Computed values

Co2ZnO3 (space group C2/m) (spins antiparallel between neighbouring (010) planes) was studied in vdW-DF-cx, where its volume per atom equals 9.4 A^3/atom.
SrRuO3 (space group I4/mcm) was studied in PW91, where its net magnetic moment μ equals 0.39 μB per atom. In the lab, SrRuO3 (orthorhombic perovskite, Pnma) shows a saturation moment per atom of 0.28 μB.
Ba2ZnSeO6 (space group Fm-3m) was studied in DFT (LDA), where its volume per atom equals 12.2 A^3/atom.
Within DFT-PBEsol, Bi2PbHfO6 (space group Pmm2) is found to have an average electron effective mass of 0.60 m_e.
AlGa3P4 (space group P-43m) was studied in DFT-PBE, where its E_form equals -0.47 eV/atom.
Mg2GeZnS4 (space group P4mm) was studied in PET-OMAD-S (machine-learned potential), where its elastic stiffness coefficient c44 equals 40.61 GPa, its ν (Hill average) equals 0.239, its longitudinal sound speed in the polycrystalline material equals 6.045 km s⁻¹, its shear sound speed (polycrystalline) equals 3.540 km s⁻¹ and its Debye temperature ΘD from the average sound velocity equals 450.8 K.
Within HSE03, γ-Si3N4 (space group Fd-3m) is found to have a calculated direct band gap of 4.410 eV. As measured, Si3N4 (Fd-3m) has a band gap of 5.05 eV.
Within optB88-vdW, KNbCl6 (space group I-4m2) is found to have an E_form of -1.75 eV/atom.
Within DFT-PBE, Hg2SeTe (space group P3m1) is found to have a D_calc of 7.465 g/cm^3, an average distance from each atom to its closest neighbor of 2.759 angstrom, an a-axis length of 4.568 angstrom, a c of 7.481 angstrom and an average distance from the Hg site to its 4 nearest neighbors of 2.801 angstrom.
LiZnH2 (space group P4/mmm) was studied in DFT (r2SCAN), where its volume per atom equals 9.1 A^3/atom.
NaBaNbBiO6 (space group F-43m) (at a pressure of 12 GPa) was studied in CHGNet 0.3.0 (machine-learned potential), where its volume per atom equals 14.1 A^3/atom.
Zn2NI (space group P3m1) was studied in r2SCAN+D4, where its calculated bandgap equals 0.57 eV.
ScInAl2O6 (space group P-3m1) (at a pressure of 9 GPa) was studied in hybrid DFT (HSE06), where its calculated direct band gap equals 5.133 eV.
CoZnO2 (space group Cm) was studied in MACE-MPA-0 (machine-learned potential) (remark: without LO-TO splitting), where its highest optical phonon frequency at Γ equals 484 cm⁻¹.
In5PS4Cl2 (space group Amm2) was studied in PET-MAD-S 1.6 (machine-learned potential), where its lowest q = 0 optical phonon frequency ν_opt (minus sign if imaginary) equals -50.43 cm⁻¹.
BaSrTi2O6 (space group I4mm) (-2% biaxial strain in the (100) plane) was studied in DFT-PBEsol, where its volume per atom equals 12.0 A^3/atom.
HgMnTe2 (space group Cm) (lattice parameters set to CdMnTe2 values) was studied in DFT-PBEsol, where its maximum local spin moment equals 4.086 μB.
TiSnS4 (space group P-6m2) was studied in rVV10, where its electronic density of states near the Fermi level (within about 0.2 eV) equals 0.547 states/eV per atom.
Pb3STe2 (space group I4/mmm) was studied in rSCAN, where its E_form equals -0.51 eV/atom.
AgNiCu2 (space group P4mm) was studied in EAM (force field), where its lowest q = 0 optical phonon frequency ν_opt (minus sign if imaginary) equals 91.18 cm⁻¹.
PbSn2C3 (space group P3m1) was studied in DFT-PBE (remark: without LO-TO splitting), where its highest optical phonon frequency at Γ equals 601 cm⁻¹.
MgZnSn2O6 (space group R3) (-1.5% (0001) biaxial strain) was studied in DFT-PBEsol (remark: doubtful), where its mh* (harmonic average over directions) equals 1.896 m_e.
A two-dimensional crystal of Zr2Sn2Te3Se5 was studied in hybrid DFT (HSE06) (remark: doubtful: this k-mesh is coarse for a metal), where its WF equals 5.42 eV.
Si2CGe (space group Pm) (-1.5% (001) biaxial strain) was studied in DFT-PBE, where its electronic density of states near the Fermi level (within about 0.4 eV) equals 0.122 states/eV per atom, its total energy per atom referenced to zero strain equals 6.070 meV per atom and its average in-plane stress (tensile positive) equals -4.195 GPa.